Simulation summary

Lu2NiO4 (No. 69) by DFT-HSE06 => density 9.697 g/cm³, mean distance to the nearest neighbour 2.001 Å, lattice constant a 5.302 Å, lattice constant b 5.302 Å, lattice constant c 11.52 Å, mean distance from the Lu site to its 9 nearest neighbours 2.519 Å
YTiPt6 (No. 123) by DFT-PBEsol => bulk modulus 226 GPa
SrPbGe2O6 (No. 225) by WC => bulk modulus 185 GPa
CuGa2AsS2 (No. 119) by PET-MAD-S 1.6 (machine-learned potential) => elastic constant C44 47.54 GPa, Poisson's ratio (Hill average) 0.286, longitudinal speed of sound in a polycrystal 5.030 km/s, transverse speed of sound in a polycrystal 2.755 km/s, elastic Debye temperature 336.3 K
Na2H11PO8 (No. 31), -1.5% strain applied along the [100] axis by r2SCAN+D3(BJ) => longest distance from H to its first shell of neighbours 1.409 Å, mean transverse strain 0.411 %
kesterite Cu2ZnSnS4, +1.6% equibiaxial strain in (110) by PET-OMat-S (machine-learned potential) => volume 21 Å³ per atom [experimental value: unstrained Cu2ZnSnS4 (I-4): volume 20.02 Å³/atom (293 K, diffraction)]
Pd6NiAu (No. 123), spin-unpolarized by DFT-r2SCAN (remark: doubtful) => energy relative to the ferromagnetic start 309.0 meV per Ni atom
gurimite (Ba3V2O8), -0.5% strain applied along the [1-100] axis by DFT-HSE06 => onset of strong absorption (10 per μm) 5.525 eV, reflectance at 589 nm 11.00 %, refractive index at 589 nm 1.992, extinction coefficient at 589 nm 0.000, refractive index at 193 nm 2.101, extinction coefficient at 193 nm 0.504
AlAg5Zn2 (No. 139), constrained to the MgAg5Zn2 lattice by DFT-r2SCAN (remark: doubtful: the k-mesh, or the interpolation on it, may be too coarse) => density of states within about 0.2 eV of the Fermi level 0.222 states/eV per atom
K2Li2SrP2 (No. 166), -1% equibiaxial strain in (0001) by DFT-HSE06 => calculated band gap 0.0 eV
U2Ir2In (No. 127) by DFT-r2SCAN (remark: doubtful) => volume 21 Å³ per atom
NaMoIn2F6 (No. 123), P4/mmm configuration, 67% heteroatomic pairs by DFT-PBEsol => volume 16 Å³ per atom
alpha-Ga2O3 (R-3c), -2.4% biaxial strain in the (10-10) plane by HSE06+BSE => refractive index at 589 nm with excitons 1.988 [experimental value: Ga2O3 (R-3c): refractive index 2.01 (film, 269 nm, at 633 nm, spectroscopic ellipsometry)]
TeF6 (No. 229), external pressure of 6 GPa by rev-vdW-DF2 => elastic constant C11 149.6 GPa, elastic constant C12 11.17 GPa, elastic constant C44 -9.63 GPa
Ta7Ni (I4/mmm) by DFT-HSE06 => density of states within about 0.2 eV of the Fermi level 0.524 states/eV per atom
Rh8Cu (No. 139) by SevenNet-l3i5 (machine-learned potential) => lowest optical phonon at the zone centre (negative if imaginary) 110.8 cm⁻¹